First-principles data

According to DFT-HSE06, orthorhombic In4PAsSb2 in #25 has a calculated band gap of 0.36 eV.

At the DFT-PBEsol level, cubic IrRhCdGa in #216 shows a formation energy of -0.21 eV/atom.

At the DFT-r2SCAN level, tetragonal Al2Sc2Zr in #139 shows a volume of 20.5 Å³/atom.

At the DFT-r2SCAN level, rhombohedral LiGeP in #160 (remark: doubtful) shows a hole mass (harmonic mean over directions) of 0.279 m_e.

According to PBEsol+D3(BJ), tetragonal Na2MgCdAs2 in #115 has a hole mass (harmonic mean over directions) of 0.127 m_e.

At the DFT-HSE06 level, cubic trimanganese silicide (Mn3Si) in #221 (same cell size and shape as Mn3Ge) (remark: doubtful) shows a lowest optical phonon at the zone centre (negative if imaginary) of 153.3 cm⁻¹.

At the DFT-r2SCAN level, tetragonal Hf4Nb4Ni3Pd in #107 shows a density of states within about 0.4 eV of the Fermi level of 0.775 states/eV per atom and an energy of mixing from HfNbPd and HfNbNi in the P4/nmm structure of 10.43 meV/atom.

At the DFT-PBEsol level, orthorhombic NiPd5In2Sn4 in #71 shows a density of states within about 0.4 eV of the Fermi level of 0.379 states/eV per atom, a shear modulus (Hill average) of 44.36 GPa, a Young's modulus (Hill average) of 118.5 GPa, a highest zone-centre vibration of the computed cell of 239.1 cm⁻¹, an energy of mixing from Ni3InSn2 and Pd3InSn2 in the P6/mmm structure of 10.78 meV/atom and a Poisson's ratio (Hill average) of 0.336.

At the DFT-HSE06 level, tetragonal Cd2HfZn3 in #123 shows a calculated band gap of 0.00 eV.

At the DFT-PBEsol level, tetragonal MoAl2Cu in #123 shows a density of 6.354 g/cm³, a mean distance to the nearest neighbour of 2.628 Å, a lattice constant a of 2.725 Å, a lattice constant c of 7.511 Å and a mean distance from the Al site to its 12 nearest neighbours of 2.703 Å.

According to HSE06+D3(BJ), pyrophyllite dehydroxylate (Al2Si4O11) (+1.5% axial strain along [010] at fixed cross-section) has a calculated smallest direct gap of 6.144 eV, an energy relative to the unstrained cell of 1.818 meV/atom and a uniaxial stress, positive in tension of 3.079 GPa.

At the DFT (LDA) level, triclinic Hf2ZrTaSe2Te6 in #1 shows a density of states within about 0.4 eV of the Fermi level of 0.419 states/eV per atom.

Measurements on unstrained LaScO3 (Pnma) find a volume of 13.31 Å³/atom (diffraction). At the DFT-r2SCAN level, orthorhombic lanthanum scandium oxide in #62 (+0.8% (001) biaxial strain) shows a volume of 13.4 Å³/atom.

At the r2SCAN+D3(BJ)-ATM level, monoclinic LiGeTaO5 in #15 (remark: doubtful: it includes the strain energy of another functional's geometry) shows a formation energy of -2.51 eV/atom.

At the DFT (LDA) level, tetragonal MnV3P2 in #107 shows a density of states within about 0.2 eV of the Fermi level of 0.860 states/eV per atom, a spin polarisation near the Fermi level of -10.79 % and a largest spin moment on one atom of 2.390 μB.

According to HSE12, tetragonal In2Al2PAs3 in #115 (remark: without LO-TO splitting) has a highest zone-center phonon frequency of 382 cm-1.

At the DD-RSH-CAM level, trigonal MgZrTeO6 in #149 (+2% (11-20) biaxial strain) shows a calculated smallest direct gap of 6.009 eV.

According to HSEsol, monoclinic MoTeS4 in #10 ((100) in-plane biaxial strain of +3%, no out-of-plane cell relaxation) has a calculated band gap of 0.00 eV.

At the PET-OMAD-S (machine-learned potential) level, SrPd2Pt2Ag in Imm2 shows a formation energy of -0.36 eV/atom.

According to PET-MAD-S 1.6 (machine-learned potential), tetragonal BaTiN2 in #122 (pressure: 10 GPa) has a volume of 15.6 Å³/atom.

According to SCAN, Sc3GaAlN5 in I4mm has a formation energy of -1.55 eV/atom.

According to DFT-PBEsol, trigonal Al3NPAs in #156 (+0.5% (11-20) biaxial strain) has a lowest optical phonon at the zone centre (negative if imaginary) of 75.42 cm⁻¹.

At the PET-OMat-S (machine-learned potential) level, SrAl2S4 in I422 (remark: without LO-TO splitting) shows a highest zone-center phonon frequency of 498 cm-1.

According to LAK, tetragonal aluminum orthoniobate (AlNbO4) in #119 has a formation energy of -2.98 eV/atom.

At the DFT-PBEsol level, monoclinic Na2BiSbSe4 in #10 (remark: without LO-TO splitting) shows a highest zone-center phonon frequency of 179 cm-1.

At the SOGGA level, Sc2FeCuCo4C2 in I4/mmm shows a bulk modulus of 226 GPa.

At the DFT-r2SCAN level, tetragonal BaZnAsH in #129 shows a formation energy of -0.79 eV/atom.

At the DFT-PBEsol level, orthorhombic Zn2CdTe3 in #36 shows a transverse speed of sound in a polycrystal of 1.841 km/s and an elastic Debye temperature of 197.9 K.

According to DD-RSH-CAM, tetragonal LiCuAl2S4 in #82 (same cell size and shape as LiCuAl2Se4) has a calculated smallest direct gap of 4.205 eV.

According to DFT-r2SCAN, rhombohedral ordered Mg0.5Cd0.5S in #160 (uniaxial strain ε = +0.5% along [0001]) has a volume of 24.0 Å³/atom.

At the TASK level, hexagonal Hf2ScN in #194 (uniaxial strain ε = -1.2% along [11-20]) shows a density of states within about 0.2 eV of the Fermi level of 0.623 states/eV per atom.

At the PBEsol+DMFT level, hexagonal Mo2AlC in #194 (same cell size and shape as Ta2AlC) shows a largest lasting moment of a d shell in the paramagnet of 0.133 μB, a largest instantaneous moment of a d shell of 1.758 μB and a mass enhancement of the quasiparticles of 1.115.